Simulation summary

crystal  symmetry  case  method  remark  result  experiment
Sr2CuO3  #71  uniaxially strained by +1.5% along [010]  DFT (r2SCAN)  -  average volume per atom 15 Å^3/atom  unstrained Sr2CuO3 (Immm): volume 14.54 Å³/atom (diffraction)
ordered Mg0.75Zn0.25O  #164  P-3m1-type order, 50% pairs of dissimilar atoms  rigid-ion Morse (force field)  -  relative energy vs. P-6m2 ordering -0.011 meV per atom  -
TiNbCrN3  Imm2  -  DFT (PBE)  -  electronic DOS in a window of about ±0.2 eV centered on the Fermi energy 0.503 states/eV per atom; degree of spin polarisation around E_F 6.33 %; highest spin magnetic moment among all atomic sites 2.252 μ_B  -
In6PAs5  Pm  -  PBE+D4  -  formation enthalpy -0.2 eV per atom  -
ordered Sn0.375Ge0.375Si0.25  #156  -  DFT-LDA  -  formation enthalpy 0.1 eV per atom  -
Mg2ZrTiO6  P4/mmm  at 5 GPa, started as P4/mmm  DFT (PBE)  -  average volume per atom 12 Å^3/atom  -
In3Al5N8  P3m1  -  DFT (r2SCAN)  -  crystal density 5.001 g/cm3; average nearest-neighbor distance ⟨d_NN⟩ 1.937 angstrom; a-axis lattice constant 3.258 angstrom; c 21.36 angstrom; mean Al-site bond distance (CN = 4) 1.940 angstrom  -
briartite (Cu2FeGeS4)  -  uniaxially strained by -1.6% along [001]  DFT (PBE)  not the ground state  average volume per atom 19 Å^3/atom  unstrained Cu2FeGeS4 (I-42m): volume 18.63 Å³/atom (diffraction)